{"compound": "CdCl2", "space_group": "R-3m", "system": "+1.5% uniaxial strain along [1-100]", "method": "PET-OMat-S+D3(BJ) (machine-learned potential)", "V/N [A^3/atom]": 25.4, "measured": "unstrained CdCl2 (R-3m): volume = 24.94 Å³/atom (diffraction)"}
{"compound": "Mo2SeTe3", "space_group": "P-6m2", "system": "-1% biaxial strain in the (0001) plane", "method": "rev-vdW-DF2", "V/N [A^3/atom]": 23.7}
{"compound": "AgBiO2", "space_group": "P4mm", "method": "DFT-PBEsol", "V/N [A^3/atom]": 14.9}
{"compound": "calcite-type MnCO3", "system": "+2% biaxial strain in the (10-10) plane", "method": "DFT-r2SCAN", "V/N [A^3/atom]": 10.5, "measured": "unstrained MnCO3 (R-3c): volume = 10.32 Å³/atom (diffraction)"}
{"compound": "Hf3Nb3C2N4", "space_group": "C2/m", "system": "C2/m order with 33% unlike pairs", "method": "DFT-r2SCAN", "V/N [A^3/atom]": 11.4}
{"compound": "CuPO2", "space_group": "P4mm", "method": "DFT-PBE", "V/N [A^3/atom]": 10.7}
{"compound": "Co2Cu", "space_group": "P-3m1", "system": "+1% biaxial strain in the (0001) plane", "method": "MEAM (force field)", "V/N [A^3/atom]": 11.5}
{"compound": "IrCu5", "space_group": "R-3m", "system": "at 6 GPa", "method": "MACE-MPA-0 (machine-learned potential)", "V/N [A^3/atom]": 13.0}
{"compound": "Sn2ZrTiO6", "space_group": "Amm2", "system": "-0.75% biaxial strain in the (001) plane", "method": "SevenNet-0 (machine-learned potential)", "V/N [A^3/atom]": 14.3}
{"compound": "Hf2ZrNbO8", "space_group": "P-4m2", "system": "+1.2% biaxial strain in the (001) plane", "method": "DFT-PBEsol", "V/N [A^3/atom]": 10.9}
{"compound": "Zn2HfSnO6", "space_group": "R3", "method": "SevenNet-0 (machine-learned potential)", "V/N [A^3/atom]": 11.8}
{"compound": "CoCuAl4", "space_group": "P4/mmm", "system": "at 2.5 GPa", "method": "DFT-PBEsol", "V/N [A^3/atom]": 15.0}
{"compound": "CuSbTe2", "space_group": "P-4m2", "method": "DFT-PBEsol", "V/N [A^3/atom]": 32.0}
{"compound": "Sr2ZrTiO6", "space_group": "I4/m", "method": "DFT-PBEsol", "V/N [A^3/atom]": 12.7}
{"compound": "Ge5Si", "space_group": "Imm2", "system": "+0.5% biaxial strain in the (001) plane", "method": "GFN1-xTB (tight binding)", "V/N [A^3/atom]": 24.1}
{"compound": "LiNa2CuSe2", "space_group": "P-6m2", "system": "+0.5% biaxial strain in the (0001) plane", "method": "DFT-PBEsol", "V/N [A^3/atom]": 19.8}